DFT results

PBE run on HfTiN2 (space group P4/mmm), +2% biaxial strain in the (001) plane (remark: without LO-TO splitting) finished: highest-frequency Γ mode without LO–TO splitting = 557 1/cm
PBEsol run on In3GaSb4 (space group Pmm2) finished: D_calc = 5.654 g/cm3, average nearest-neighbor distance = 2.740 Å, a-axis lattice constant = 4.539 Å, b-axis lattice constant = 9.100 Å, c-axis length = 6.409 Å, average distance from the Sb site to its 4 nearest neighbors = 2.782 Å
PBEsol run on tetragonal C2 Ta1 V1 (space group #123) finished: lowest zone-center optical phonon frequency (negative if imaginary) = 204.9 1/cm
r2SCAN run on TiTaC2 (space group P4/mmm) (remark: without LO-TO splitting) finished: highest-frequency Γ mode without LO–TO splitting = 626 1/cm
PBEsol+U run on orthorhombic C1 O4 Si1 (space group #44) finished: me* = 0.68 m_e
HSE06@PBE run on orthorhombic H1 I1 (space group #36) finished: theoretical electronic band gap = 4.08 eV
r2SCAN run on Si2GeO6 (space group C2), +0.8% biaxial strain in the (001) plane finished: strain energy = 0.168 meV atom⁻¹, direction-averaged in-plane stress σip (positive for tension) = 0.693 GPa
r2SCAN run on half-Heusler ScNiSb (space group #216) finished: bulk modulus B0 = 113 GPa
PBE run on monoclinic Co3 Ru1 Si8 (space group #12) finished: enthalpy of formation = -0.33 eV atom⁻¹
r2SCAN run on ZrHfS4 (space group P-4m2) finished: theoretical min. direct gap = 1.218 eV
PBEsol run on cubic Mn (space group #229) (remark: not the ground state) finished: cell volume per atom = 10.4 Å^3/atom; vs experiment: Mn (I-43m): volume 12.20 Å³/atom (diffraction)
LAK run on Mn3SnC (space group Pm-3m), +2% biaxial strain in the (001) plane, other dimensions held finished: DOS within ~0.2 eV of EF = 0.560 states/eV per atom, spin polarization around the Fermi energy = -42.13 %, maximum local spin moment = 3.183 μ_B; vs experiment: Mn3SnC (Pm-3m): ordered moment 2.3 μB (for Mn, give or take 0.1, the larger of two different Mn moments, at 6 K, by neutron diffraction, on a powder)